DFT (PBEsol) gives Al4BiAs2 in P1, No. 1 a DOS near E_F (about ±0.4 eV) of 0.246 states/eV per atom. revTPSS gives RuNi7Si8 in Cm, No. 8 a DOS near E_F (about ±0.4 eV) of 0.282 states/eV per atom. DFT (r2SCAN) gives Hf5TiC2N4 in C2/m, No. 12 ((001) plane strained biaxially by +1.5%) a DOS near E_F (about ±0.4 eV) of 0.278 states/eV per atom and a ⟨σ_∥⟩ (tension positive) of 8.661 GPa. DFT (r2SCAN) gives ZrW2 in P6_3/mmc, No. 194 a DOS near E_F (about ±0.4 eV) of 0.520 states/eV per atom, a Hill-averaged shear modulus G_H of 88.59 GPa, an isotropic Young's modulus in the Voigt–Reuss–Hill (VRH) scheme of 234.5 GPa, an elastic modulus C11 of 358.9 GPa, an elastic modulus C12 of 156.1 GPa and an elastic modulus C13 of 153.8 GPa. DFT (PBEsol) predicts that Cr6FeCo5 in Immm, No. 71 has a DOS near E_F (about ±0.4 eV) of 1.115 states/eV per atom, a spin polarisation near the Fermi level of 57.35 % and a largest atomic spin magnetic moment of 1.525 Bohr magnetons. DFT (r2SCAN) predicts that MnTcF6 in Fm-3m, No. 225 ((111)-layered antiferromagnetic order) (remark: doubtful: a missing or small moment may come from starting with too little spin, or none) has a DOS near E_F (about ±0.4 eV) of 1.035 states/eV per atom and an energy relative to the FM-initialized state of 2057 meV per Mn atom. DFT (PBEsol) predicts that Ta3W13 in Amm2, No. 38 (uniaxially strained by +2% along [010]) has a DOS near E_F (about ±0.4 eV) of 0.409 states/eV per atom, an E_strained − E_unstrained of 6.587 meV per atom and a σ (uniaxial, tension positive) of 6.736 GPa. DFT (r2SCAN) gives WTiSn2S8 in C2/m, No. 12 a DOS near E_F (about ±0.4 eV) of 0.390 states/eV per atom. DFT (r2SCAN) gives PbSi5 in Fmm2, No. 42 (at p = 1 GPa) a DOS near E_F (about ±0.4 eV) of 0.091 states/eV per atom. hybrid DFT (HSE06) gives Pt6Zn3Al2Ga in Cmmm, No. 65 a DOS near E_F (about ±0.4 eV) of 0.200 states/eV per atom. r²SCAN+D3(BJ) gives V5S4Se6 in P3m1 (-3.6% uniaxial strain along [1-100]) a DOS near E_F (about ±0.4 eV) of 0.614 states/eV per atom, an E_strained − E_unstrained of 12.17 meV per atom and a σ (uniaxial, tension positive) of -5.901 GPa. DFT (r2SCAN) gives AgGe2Te3 in C2/c, No. 15 ((010) plane strained biaxially by -2%) a DOS near E_F (about ±0.4 eV) of 0.410 states/eV per atom, an E_strained − E_unstrained of 6.741 meV per atom and a ⟨σ_∥⟩ (tension positive) of -2.035 GPa. optB88-vdW predicts that VNiAs in Pnma, No. 62 has a DOS near E_F (about ±0.4 eV) of 0.902 states/eV per atom. TM predicts that Ni12AlSi3 in P4/mmm, No. 123 (uniaxially strained by +4.5% along [001]) has a DOS near E_F (about ±0.4 eV) of 0.794 states/eV per atom. HISS gives UIr2Si2 in I4/mmm a DOS near E_F (about ±0.4 eV) of 0.284 states/eV per atom and a largest atomic spin magnetic moment of 2.010 Bohr magnetons. In experiments on UIr2Si2 (P4/nmm), the ordered moment is 0.1 μB (for U, neutron diffraction). optB86b-vdW predicts that HgVS2 in Pmc21 (no spin) has a DOS near E_F (about ±0.4 eV) of 0.608 states/eV per atom. DFT (PBEsol) gives CoAg2Sb8 in P-1, No. 2 a DOS near E_F (about ±0.4 eV) of 0.477 states/eV per atom. hybrid DFT (HSE06) gives CoPtIr2Ge2Si6 in Pm a DOS near E_F (about ±0.4 eV) of 0.224 states/eV per atom. r²SCAN+D3(BJ)-ATM predicts that TiTa2NbS8 in P2/m, No. 10 has a DOS near E_F (about ±0.4 eV) of 0.474 states/eV per atom. DFT (LDA) gives MnFePtPd in Imm2 (on the lattice of MnFePtNi) a DOS near E_F (about ±0.4 eV) of 1.220 states/eV per atom and a largest atomic spin magnetic moment of 2.543 Bohr magnetons. DFT (PBEsol) gives Ti3C2As in P6_3/mmc, No. 194 a DOS near E_F (about ±0.4 eV) of 0.436 states/eV per atom. DFT (PBEsol) gives BaV4O6 in P4/mmm a DOS near E_F (about ±0.4 eV) of 0.421 states/eV per atom, a Hill-averaged shear modulus G_H of 138.8 GPa, an isotropic Young's modulus in the Voigt–Reuss–Hill (VRH) scheme of 342.6 GPa, an elastic modulus C11 of 470.9 GPa, an elastic modulus C12 of 106.3 GPa and an elastic modulus C13 of 114.2 GPa. HISS gives Co3RuAg6Cu6 in Pm, No. 6 (uniaxially strained by +0.5% along [100]) a DOS near E_F (about ±0.4 eV) of 0.254 states/eV per atom, a spin polarisation near the Fermi level of -16.20 % and a largest atomic spin magnetic moment of 2.175 Bohr magnetons. mBEEF gives MgCd2Sc6Pb3 in C2/m, No. 12 a DOS near E_F (about ±0.4 eV) of 0.912 states/eV per atom. DFT (LDA) gives Mg2ZnAl in Pm, No. 6 a DOS near E_F (about ±0.4 eV) of 0.340 states/eV per atom. DFT (PBEsol) gives Sc6As4TeS in C2/m, No. 12 (uniaxially strained by +1% along [001]) a DOS near E_F (about ±0.4 eV) of 0.346 states/eV per atom, an E_strained − E_unstrained of 0.812 meV per atom and a σ (uniaxial, tension positive) of 1.297 GPa. hybrid DFT (HSE06) predicts that Cu3Mo13 in Amm2, No. 38 (cell parameters taken from Ti3Mo13) has a DOS near E_F (about ±0.4 eV) of 0.602 states/eV per atom. hybrid DFT (HSE06) predicts that Ti6AlGa2N3 in C2/m (C2/m order with 33% unlike pairs) has a DOS near E_F (about ±0.4 eV) of 0.318 states/eV per atom. DFT (LDA) gives PdNi3 in Imm2, No. 44 (spin-paired calculation) a DOS near E_F (about ±0.4 eV) of 2.447 states/eV per atom. DFT (PBEsol) predicts that La3Pt3Bi4 in I-43d, No. 220 ((001) plane strained biaxially by -1%) has a DOS near E_F (about ±0.4 eV) of 0.778 states/eV per atom, an E_strained − E_unstrained of 1.781 meV per atom and a ⟨σ_∥⟩ (tension positive) of -1.123 GPa. OFR2 gives HgInGa4Se8 in P-42m, No. 111 (ε_biax = +1% in the (001) plane, all other strains zero) a DOS near E_F (about ±0.4 eV) of 0.268 states/eV per atom. DFT (r2SCAN) predicts that Bi6Se5 in C2/m, No. 12 has a DOS near E_F (about ±0.4 eV) of 0.418 states/eV per atom.